DFT results

crystal, symmetry, measured, method, remark, net magnetization [Bohr magnetons per atom]
orthorhombic S5 Zr1, "Cmcm, #63", -, vdW-DF3-opt2, -, 0.0
orthorhombic Ga1 N1 O2 Zn2, "Cmc2₁, #36", -, r²SCANh, -, 0.0
chalcopyrite silver aluminum sulfide, -, -, HSE06, -, 0.0
orthorhombic Cd2 Se3 Zn1, "Imm2, #44", -, r2SCAN, -, 0.0
monoclinic Cu2 O7 Sr4, "P2₁/c, #14", -, HSE06, -, 0.0
cubic Se1 Te3 Zn4, "P4̄3m, #215", -, HSE06, -, 0.0
orthorhombic strontium cerate, -, -, r2SCAN, -, 0.0
Cs5BiO, Immm, -, HSE06+D3, -, 0.0
O′3-type Na₃Co₂SbO₆, -, -, HSE06, the magnetic order is undecided, 0.0
tetragonal O1 Sc1 Ti1, "P4/nmm, #129", -, r2SCAN, -, 0.0
Ag3GeO4, P-43n, -, r2SCAN, -, 0.1
orthorhombic In1 Pr1 Ra2 Se5, "Cmc2₁, #36", -, r²SCAN+rVV10, 4f moments left out, 0.0
MgAg3Sn, Cmcm, -, r2SCAN, -, 0.0
gadolinium zirconate pyrochlore, -, -, r2SCAN, -, 0.0
cubic perovskite strontium ferrate(IV), -, "saturation moment per atom 0.7 μB (in a saturating field, 4 K, pulsed-field magnetization along [111])", r2SCAN, -, 0.8
orthorhombic Ba2 S3 Zn1, "Pnma, #62", -, r²SCAN+rVV10, -, 0.0